Simulation summary

| formula | space group | lab value | functional | calculated band-gap energy [eV] |
|---|---|---|---|---|
| cubic Li₂AgSb | F4̄3m, no. 216 | - | r2SCAN | 0.7 |
| trigonal BaAs₂O₆ | P3̄1m, no. 162 | - | r2SCAN | 4.3 |
| monoclinic InSi₂P | P2₁, no. 4 | - | DD-r²SCANH with spin-orbit coupling | 1.3 |
| tetragonal Na₅Ca₄V₄O₁₆F | I4̄, no. 82 | - | HSE06 | 5.5 |
| Ba3Y4O9 | P6322 | Ba3Y4O9 (R3): band gap 5.59 eV (powder, diffuse reflectance) | DD-RSH-CAM with spin-orbit coupling | 6.4 |
| cubic FeZrTe | F4̄3m, no. 216 | - | HSE06 | 1.8 |
| MoS2 | P-6m2 | - | HSE06+D3 | 1.8 |
| rhombohedral aluminum perrhenate | R3m, no. 160 | - | r²SCANh | 5.0 |